[HSE06@PBE] HfSiO4 [P-3m1]: theoretical E_g (direct) = 5.426 eV
[PBE+D4] InTe [P63/mmc], at 2 GPa: shear modulus (VRH average) = 16.45 GPa, Hill-averaged Young's modulus = 42.92 GPa, elastic stiffness constant C11 = 63.32 GPa, elastic stiffness constant C12 = 26.09 GPa, elastic stiffness constant C13 = 21.96 GPa
[SevenNet-l3i5 (machine-learned potential)] Cu3CSe [Pmmm], +0.5% uniaxial strain along [100]: E_strain = 0.116 meV atom⁻¹, applied uniaxial stress (σ > 0 for tension) = 0.520 GPa
[DFT (PBE)] ReMo3S5Se3 [P3m1], +1.6% biaxial strain in the (0001) plane: electronic density of states near the Fermi level (within about 0.4 eV) = 0.235 states/eV per atom, near-E_F spin polarization = 18.41 %, maximum local spin moment = 0.426 μB
[DFT (r2SCAN)] InCuAg2 [Pmm2]: heat of formation = 0.0 eV/atom
[DFT (PBE)] InHf2C [P63/mmc], on the lattice of Nb2InC: theoretical E_g = 0.0 eV; vs experiment: unstrained InHf2C (211 MAX phase, P63/mmc): band gap 0 eV (a metal, no gap)
[DFT (PBEsol)] In6P3As2Sb [P3m1], -1% biaxial strain in the (0001) plane: volume = 27 Å³ per atom
[DFT (PBE)] AgLi4F5 [R-3m]: heat of formation = -2.5 eV/atom
[PBE+D3(BJ)] Ga3InSe2S2 [P3m1], -1.5% uniaxial strain along [1-100]: avg. transverse strain ε_T = 0.346 %
[DFT (r2SCAN)] CdPtLi2 [F-43m], on the lattice of Li2PtGa: electronic density of states near the Fermi level (within about 0.2 eV) = 0.260 states/eV per atom, average v_F = 9.223 10⁵ m/s, elastic stiffness constant C11 = 141.0 GPa, elastic stiffness constant C12 = 141.7 GPa, elastic stiffness constant C44 = 44.10 GPa
[PET-MAD-S 1.6 (machine-learned potential)] Nb2TaC3 [R32], -1.5% uniaxial strain along [0001]: lowest optical phonon frequency at Γ (imaginary shown as negative) = 166.8 1/cm
[hybrid DFT (HSE06)] Na6PBi [R-3m], +3.6% biaxial strain in the (0001) plane, other dimensions held: theoretical E_g (direct) = 0.334 eV
[SevenNet-l3i5 (machine-learned potential)] spherocobaltite (CoCO3): volume = 10 Å³ per atom; vs experiment: volume 9.37 Å³/atom (diffraction)
[DFT (PBE)] Au2Sr [P6/mmm] (remark: without LO-TO splitting): highest-frequency Γ mode without LO–TO splitting = 115 1/cm
[EAM (force field)] CoCu [Cmme] (remark: without LO-TO splitting): highest-frequency Γ mode without LO–TO splitting = 293 1/cm
[rev-vdW-DF2] Ge2As2Te5 [P-3m1] (remark: doubtful: the k-points may have missed a band edge, or a crossing of bands): theoretical E_g = 0.3 eV